DFT results

1. rhombohedral Al6P5As (R3, No. 146), same cell size and shape as Ga6P5As: vdW-DF-cx calculated band gap 1.9 eV
2. trigonal Al2Ga5InSe8 (P3m1, No. 156): PBE0@PBE calculated band gap 2.2 eV
3. rhombohedral MgGeN2 (R3m, No. 160): DFT-r2SCAN calculated band gap 0.6 eV; vs expt.: MgGeN2 (Pna21): band gap 4.28 eV (film, optical transmittance)
4. Pb4Te3Se (Pm-3m), on the lattice of Ba4Te3Se: DFT-HSE06 calculated band gap 0.7 eV
5. orthorhombic SiP2 (Pbam, No. 55), +4.5% [010]/[001] shear strain: HSE06@PBE calculated band gap 1.8 eV; vs expt.: unstrained SiP2 (Pbam): optical gap 1.89 eV (300 K, optical absorption)
6. rhombohedral In2NAs (R3m, No. 160), +2% strain along [0001], no Poisson relaxation: DFT-r2SCAN calculated band gap 0.0 eV
7. rhombohedral NbScC2 (R-3m, No. 166), (0001) biaxial strain, ε = +1%: vdW-DF-C09 calculated band gap 0.0 eV
8. rhombohedral NbTaK2O6 (R3m, No. 160), (0001) biaxial strain, ε_∥ = +2.25%, ε_⊥ = 0: PBE0@PBE calculated band gap 5.1 eV; vs expt.: unstrained KTa0.5Nb0.5O3 (alloy): band gap 3.6 eV
9. NaCuSe (P4/nmm), -1% uniaxial strain along [110]: DFT-HSE06 calculated band gap 1.3 eV
10. orthorhombic Ta2O5 (Cmmm, No. 65), -2% axial strain in the [010] direction: HSE06@PBE calculated band gap 3.9 eV; vs expt.: Ta2O5 (phase not stated): band gap 4.0 eV (n-type)
11. hexagonal GaInO3 (P63/mmc, No. 194): DFT (LDA) calculated band gap 1.5 eV; vs expt.: GaInO3 (β-Ga2O3 type, C2/m): band gap 3.3 eV (approximate)
12. orthorhombic MoO3 (Ama2, No. 40), same cell size and shape as CrO3: PBE+D3(BJ) calculated band gap 2.8 eV; vs expt.: unstrained MoO3 (Pnma): optical gap 3.05 eV (approximate)
13. BaO (P4/nmm), on the lattice of PbO: DFT-HSE06 calculated band gap 3.3 eV; vs expt.: unstrained BaO (Fm-3m): band gap 3.9 eV
14. monoclinic AlGaIn2Se6 (Cm, No. 8): DFT-PBE calculated band gap 0.5 eV
15. AlGa2P3 (P3m1): BLYP calculated band gap 1.8 eV
16. tetragonal InAgTe2 (P-4m2, No. 115), +3.6% [001]/[110] shear strain: PBEsol+D3 calculated band gap 0.0 eV; vs expt.: unstrained InAgTe2 (I-42d): band gap 0.96 eV
17. monoclinic HfGe2Si3N8 (Cm, No. 8), +2.4% axial strain in the [001] direction: HSE06@PBE calculated band gap 2.7 eV
18. tetragonal HfGa2BaO6 (I-42m, No. 121): DFT-PBEsol calculated band gap 2.7 eV
19. hexagonal WS2 (P63/mmc, No. 194), +2% strain along [11-20], no Poisson relaxation: GW (G0W0@PBE) calculated band gap 1.3 eV; vs expt.: WS2 (layered van der Waals crystal, P63/mmc): band gap 1.4 eV (300 K, ionic liquid-gated ambipolar transistor transfer curves)
20. orthorhombic Hf2MgO5 (Cmcm, No. 63), +2.25% strain along [001], no Poisson relaxation: DFT-PBE calculated band gap 5.0 eV
21. monoclinic Al2In4P5Sb (Pm, No. 6), -3% axial strain in the [001] direction: HSE06@PBE calculated band gap 1.1 eV
22. zinc-blende InAs (F-43m, No. 216), +1.5% axial strain in the [111] direction: r2SCAN+D4 (remark: doubtful: so small a gap may close between the k-points) calculated band gap 0.1 eV; vs expt.: unstrained InAs (F-43m): band gap 0.36 eV
23. rhombohedral GaP (R-3m, No. 166): DFT-HSE06 calculated band gap 1.5 eV; vs expt.: GaP (phase not stated): band gap 2.35 eV (indirect (X valley), Varshni Eg at 0 K)
24. trigonal Hf3S4Se2 (P-3m1, No. 164), 17% unlike-species pairs, P-3m1 ordering: DFT (LDA) calculated band gap 0.0 eV